Calculated properties

[TM] AgSbSe2 (P4mm): optical reflectivity at a wavelength of 589 nm = 56.62 %, n(589 nm) = 2.032, Im(ñ) at 589 nm = 3.089, n(193 nm) = 1.272, Im(ñ) at 193 nm = 1.770
[PET-OMat-S (machine-learned potential)] FeLi2Ni (P4mm) (remark: without LO-TO splitting): maximum zone-center phonon frequency (no LO-TO splitting) = 360 cm-1
[DFT (PBEsol)] Lu2NbO8Ta (P2): volumetric mass density = 8.872 g/cm3, mean distance to the closest neighbouring atom = 1.966 angstrom, cell length a = 5.052 angstrom, b lattice parameter = 5.357 angstrom, c = 5.230 angstrom, β angle of the conventional unit cell = 96.18 deg
[DFT (PBEsol)] CuGa2PSe2 (I-4m2): formation enthalpy = -0.43 eV atom⁻¹
[DFT (r2SCAN)] Mo3Ru2V4 (P-3m1), pressure: 4 GPa: calculated energy band gap = 0.00 eV
[HSE06+BSE] Kr (P63/mmc): binding energy of the lowest zero-momentum exciton = 2.018 eV, lowest optically allowed excitonic transition energy = 6.629 eV, refractive index at 589 nm including excitonic effects = 1.463 [experiment: Kr (solid, Fm-3m): exciton binding energy 1.5 eV (Frenkel exciton ground state), refractive index 1.367 (at 589 nm, 67 K)]
[PBEsol+U] AuCu4La (F-43m): electronic density of states near the Fermi level (within about 0.2 eV) = 0.481 states/eV per atom
[DFT (r2SCAN)] CuNi2Rh3 (P3m1): electronic density of states near the Fermi level (within about 0.2 eV) = 1.196 states/eV per atom, spin polarization ratio near the Fermi energy = -31.22 %, largest on-site spin moment = 0.945 Bohr magnetons
[PBEsol+SOC] L12 Pd3V, (001)-plane biaxial strain: -0.5%: magnetic moment per atom = 0.31 μB/atom
[DFT (r2SCAN)] MoNb2Ru (P4/mmm): formation enthalpy = -0.28 eV atom⁻¹
[DFT (PBEsol)] AlIn7N8 (Cm), pressure: 8 GPa (remark: doubtful: the gap is so narrow that the bands may be inverted): electron band mass = 0.05 mₑ
[SevenNet-l3i5 (machine-learned potential)] Cu2MgSSe3Si (Cm), ordering with Cm symmetry, 50% of pairs unlike: energy relative to the Cm ordering with 67% unlike pairs = 16.35 meV per atom
[DFT (r2SCAN)] Mg2HgS2Te (Cmc21): electron band mass = 0.23 mₑ
[hybrid DFT (HSE06)] BiInNa (P1): calculated energy band gap = 0.00 eV
[DFT (LDA)] CaH6MgSr (P3m1): volume per atom = 10.5 A^3/atom
[MS2] MgNi2Si3 (I4/mmm): electronic density of states near the Fermi level (within about 0.4 eV) = 0.478 states/eV per atom
[PET-MAD-S 1.6 (machine-learned potential)] LaAuTe2 (R-3m): volume per atom = 30.3 A^3/atom
[HSE06+D3(BJ)] chloranil (C6Cl4O2) (remark: without LO-TO splitting): maximum zone-center phonon frequency (no LO-TO splitting) = 1781 cm-1 [experiment: highest zone-centre phonon 1690 cm⁻¹ (powder, FTIR absorption)]
[DFT (PBEsol)] GaMo4Se4Te4 (F-43m): formation enthalpy = -0.47 eV atom⁻¹
[DFT (r2SCAN)] BiIn (Fm-3m): electronic density of states near the Fermi level (within about 0.2 eV) = 0.624 states/eV per atom, mean Fermi speed = 10.86 10⁵ m/s
[DFT (PBEsol)] Fe5NiPt4 (Pmmm), (001)-plane biaxial strain: +1.2%: cell length a = 2.695 angstrom, b lattice parameter = 3.720 angstrom, c = 13.14 angstrom, volumetric mass density = 14.10 g/cm3, mean distance to the closest neighbouring atom = 2.568 angstrom, shortest Ni–neighbor distance in the first coordination shell = 2.524 angstrom
[WC] GeHfRu4Zn2 (P4/mmm): formation enthalpy = -0.35 eV atom⁻¹
[WC] MnCo2Al (Pm-3m): spin polarization ratio near the Fermi energy = 60.35 %, largest on-site spin moment = 2.693 Bohr magnetons
[hybrid DFT (HSE06)] Hf2TaW6 (C2/m): volume per atom = 17.0 A^3/atom